DFT results

crystal, space group, case, observed, theory, remark, calculated band gap [eV]
Cs₄Te₃Se, P2/m, -, -, G0W0 with spin-orbit coupling, -, 2.54
NbNi6Ga, Pm-3m, -, -, r²SCAN, -, 0.00
AgCuCdSnSe₄, I4̄, -, -, HSE06, -, 0.60
cesium rubidium lead sulfide (CsRbPbS₃), P1̄, start: r²SCAN, -, GW (G₀W₀@r2SCAN), -, 3.17
LiGaO2, I-42d, -, "LiGaO2 (Pna21): band gap = 5.6 eV (powder, optical band gap)", HSE06, -, 5.08
TmCo₄Sn₆ intermetallic, I4̄2m, -, -, r²SCAN, 4f levels left out, 0.00
Sr₂P₂S₆, P2₁/c, -, -, DD-r2SCANH with spin-orbit coupling, -, 4.96
ReO3-type AlF₃, -, -, AlF3 (R-3c): band gap = 11.0 eV (approximate value), an optimally tuned hybrid, -, 14.25